We ran SevenNet-l3i5+D3(BJ) (machine-learned potential) on trigonal Cd2SrP2 (P-3m1) and found that its E_form is -0.61 eV/atom.
When orthorhombic VW3S8 (Pmm2) is calculated with PBE+D3(BJ), the E_form is -0.95 eV/atom.
We ran LDA on a two-dimensional (2D) nanosheet of rhombohedral TaAsBr (R3m) (1 layer) (remark: doubtful: it includes the strain energy of another functional's geometry) and found that its E_form is -0.42 eV/atom.
When L12 Fe3Ni (Pm-3m) is calculated with rSCAN (remark: doubtful: it includes the strain energy of another functional's geometry), the E_form is 0.05 eV/atom.
We ran PBEsol on SiGe4C (Cm) and found that its E_form is 0.36 eV/atom.
When alpha-cristobalite SiO2 is calculated with PBEsol, the E_form is -2.85 eV/atom. Experiment gives it a formation enthalpy of -908.3 kJ/mol, or -3.138 eV/atom (298 K).
We ran r2SCAN on tetragonal ordered In0.5Ga0.5Se (I4/mcm) and found that its E_form is -0.59 eV/atom.
We ran PBEsol on tetragonal TaHfC2 (P4/mmm) and found that its E_form is -0.87 eV/atom.